## tetragonal LaRuC (P4/nmm, No. 129)
PET-MAD-S 1.6 (machine-learned potential) results
enthalpy of formation: -0.1 eV atom⁻¹

## L11 PtCu (R-3m)
MACE-MPA-0 (machine-learned potential) results
enthalpy of formation: -0.2 eV atom⁻¹

## Na3LiH4 (Pm-3m)
MS2 results
enthalpy of formation: -0.3 eV atom⁻¹

## HfSiC2 (P3m1)
PET-OMAD-S (machine-learned potential) results
enthalpy of formation: 0.0 eV atom⁻¹

## Ti3CdN (Pm-3m)
PBE results
remark: doubtful: it includes the strain energy of another functional's geometry
enthalpy of formation: -0.8 eV atom⁻¹

## RhIrAgCu (P3m1)
PBEsol results
enthalpy of formation: 0.2 eV atom⁻¹

## trigonal AgCuIn$_3$ (P3m1, No. 156)
PBEsol results
enthalpy of formation: 0.0 eV atom⁻¹

## trigonal NiAl$_2$ (P$\bar{3}$m1, No. 164)
RPBE results
enthalpy of formation: -0.3 eV atom⁻¹

## rhombohedral NaAsCO (R3m, No. 160)
SevenNet-0 (machine-learned potential) results
remark: doubtful: it relaxed to a cell whose proportions differ from the given one's by over 8%
enthalpy of formation: -0.4 eV atom⁻¹

## orthorhombic GaAlSb$_2$ (C222, No. 21)
PBE+rVV10L results
enthalpy of formation: 0.0 eV atom⁻¹

## A15 V3Sn (Pm-3n)
LAK results
remark: doubtful: it includes the strain energy of another functional's geometry
enthalpy of formation: 0.0 eV atom⁻¹
experiment: formation enthalpy -66.9 kJ/mol (cubic, 298 K)

## cubic PtCu$_3$ (Pm$\bar{3}$m, No. 221)
PET-OMAD-S (machine-learned potential) results
enthalpy of formation: -0.1 eV atom⁻¹
experiment: formation enthalpy -43.19 kJ/mol, or -0.1119 eV/atom (powder, direct synthesis calorimetry)

## cubic Sc$_4$AsP$_3$ (Pm$\bar{3}$m, No. 221)
PET-OMAD-S (machine-learned potential) results
enthalpy of formation: -1.5 eV atom⁻¹

## tetragonal Hf$_2$Pd (I4/mmm, No. 139)
RPBE results
enthalpy of formation: -0.5 eV atom⁻¹

## hexagonal TaZrC$_2$ (P$\bar{6}$m2, No. 187)
PBEsol results
enthalpy of formation: -0.2 eV atom⁻¹

## tetragonal KMgBi (P4/nmm, No. 129)
MS2 results
enthalpy of formation: -0.5 eV atom⁻¹